DFT results

According to GGA-PBE, Ba$_2$CoPd$_4$Al$_4$ in Cmce has a net magnetic moment μ of 0.00 μB per atom.
According to rev-vdW-DF2, HfZr$_4$Ti$_3$Si$_8$ in Pm (+1.5% biaxial strain in the (001) plane) has a calculated E$_g$ of 0.00 eV.
According to LAK, MgZn$_2$S$_2$Se in P3m1 has an electron band mass of 0.22 mₑ.
According to GGA-PBE, W3Ag in P2/m (-2% uniaxial strain along [010]) has a cell volume per atom of 16.4 A^3/atom.
At the PBEsol0 level, hafnium chloronitride (HfNCl) in R$\bar{3}$m (+0.8% biaxial strain in the (0001) plane) shows a calculated E$_g$ of 3.91 eV. Experiment gives unstrained HfNCl (β, R-3m) a band gap of 3.5 eV (indirect, approximate).
At the WC level, Ta$_2$SiGe in Pmmm shows a mean density of states in a window of roughly ±0.2 eV centred on E$_F$ of 0.434 states/eV per atom and an avg. Fermi velocity v$_F$ of 7.677 10⁵ m/s.
At the GGA-PBE level, Mg$_2$GeSiO$_6$ in R3 (R3 order with 75% unlike pairs) shows a cell volume per atom of 9.4 A^3/atom.
According to GGA-PBE, NbCo$_2$ in P6$_4$22 (at 4.5 GPa) has a net magnetic moment μ of 0.11 μB per atom.
At the PBE+D3(BJ) level, PbSiCl$_6$ in C2 (+2.4% uniaxial strain along [100]) shows a maximum first-shell Cl–neighbour separation r$_{max}$ of 2.250 Å and a mean transverse strain ε$_{trans}$ of -0.738 %.
At the GGA-PBEsol level, Sr2TiRuO6 in P4/mmm (at 1.5 GPa) shows a net magnetic moment μ of 0.05 μB per atom.
According to GW (G₀W₀@PBE), magnesium germanium nitride (MgGeN$_2$) in P3m1 has a calculated E$_g$ (direct) of 1.299 eV. Measurements on MgGeN2 (Pna21) find a band gap of 4.28 eV (film, optical transmittance).
At the MACE-MPA-0+D3(BJ) (machine-learned potential) level, monoclinic elemental selenium in P2$_1$/c (-1.5% biaxial strain in the (001) plane) shows a cell volume per atom of 30.9 A^3/atom. When unstrained Se (P21/c) is measured, the volume is 28.47 Å³/atom (173 K, diffraction).